rev-vdW-DF2 gives hexagonal titanium diselenide (space group P6_3mc) (biaxial ε∥ = +1.6%, (0001) plane) a calculated E_gap of 0.00 eV. In experiments on unstrained TiSe2 (1T, normal state (1x1x1), P-3m1), the band gap is 0.08 eV (300 K, ARPES).
PET-OMat-S (machine-learned potential) gives tetragonal AgCo2Hf2 (space group P4/mbm) an arithmetic mean of the Voigt and Reuss shear moduli of 50.39 GPa, an aggregate Young's modulus Y (VRH) of 135.3 GPa, an elastic stiffness c11 of 199.8 GPa, an elastic stiffness c12 of 118.7 GPa, an elastic stiffness c13 of 115.2 GPa and an elastic stiffness c33 of 194.3 GPa.